| formula | symmetry | case | method | calculated E_g (direct) [eV] | measured |
|---|---|---|---|---|---|
| rhombohedral CdHgS2 | R3m, #160 | - | DFT (r2SCAN) | 0.497 | - |
| wurtzite GaN | P63mc | +2% uniaxial strain along [0001] | HSE06@PBE | 3.005 | unstrained GaN (wurtzite, P63mc): band gap = 3.4 eV (optical) |
| Pb2TiSnO6 | P4/mmm | - | PBE0 | 3.798 | - |
| cubic MgO | Fm-3m, #225 | - | DFT (r2SCAN) | 5.287 | band gap = 7.7 eV (rock salt) |
| monoclinic LiO3Ta | P2_1/c, #14 | - | DFT (PBEsol) | 4.036 | LiO3Ta (R3c): smallest direct gap = 4.9 eV (298 K) |
| orthorhombic BaCaO6Ti2 | Pmm2, #25 | on the lattice of BaPbTi2O6 | DFT (PBE) | 2.347 | - |
| cubic spinel Ga2O4Zn | - | +3.6% uniaxial strain along [111] | DFT (PBEsol) | 2.390 | - |
| alpha-Li2O | - | +1.6% biaxial strain in the (111) plane | GW (G0W0@PBE) | 7.586 | - |
| monoclinic AlIn3O6 | Cm, #8 | at 4 GPa | SCAN | 2.193 | - |
| monoclinic InN8ScY6 | C2/m, #12 | +2.25% uniaxial strain along [001] | DFT (PBE) | 0.743 | - |
| MgZnO2 | P-4m2 | -1% biaxial strain in the (001) plane | GW (G0W0@PBE) | 3.865 | MgZnO2 (alloy, P63mc): band gap = 4.5 eV (film) |
| AlInGa6P2As6 | Cm | +2.25% shear strain between [100] and [010] | HSE06@PBE | 1.406 | - |